Calculated properties

| crystal | space group | case | experiment | functional | remark | result |
|---|---|---|---|---|---|---|
| trigonal intermetallic CoPtNi | P3m1, #156 | - | - | GGA-PBEsol | - | mean atomic volume 12.3 Å3/atom |
| tetragonal thorium nickel germanide (ThNi₂Ge₂) | I4/mmm, #139 | ε_biax = -0.75% in the (001) plane | - | GGA-PBEsol | without LO-TO splitting | top zone-centre optical mode 262 cm^-1 |
| hexagonal ordered Co₂Ge₀.₅Si₀.₅ | P6̄m2, #187 | - | - | r2SCAN meta-GGA | - | mean atomic volume 10.8 Å3/atom |
| CrZr2N3 | I4/mmm | - | - | GGA-PBE | - | mass density 6.722 g/cm^3; mean distance to the closest neighbouring atom 2.135 Å; lattice parameter a 3.199 Å; lattice parameter c 13.35 Å; mean distance d_avg of the 6 nearest atoms from the Cr site 2.231 Å |
| orthorhombic intermetallic PtFe₅ | Cmmm, #65 | - | - | MACE-MPA-0 (machine-learned potential) | - | formation energy -0.05 eV per atom |
| monoclinic ordered W₀.₅Mo₀.₅N | C2/m, #12 | ε_[010] = +0.5%, uniaxial | - | GGA-PBE | - | mean atomic volume 10.2 Å3/atom |
| orthorhombic cesium gold selenide (CsAuSe) | Cmcm, #63 | - | - | GW (G0W0 from PBE) | - | calculated Eg (direct) 2.998 eV |
| CsCl-type cesium iodide | Pm3̄m, #221 | ε_biax = -3.6% in the (110) plane | unstrained CsI (Pm-3m): highest zone-centre phonon = 63.71 cm⁻¹ (measured phonon dispersion) | GGA-PBE | without LO-TO splitting | top zone-centre optical mode 66 cm^-1 |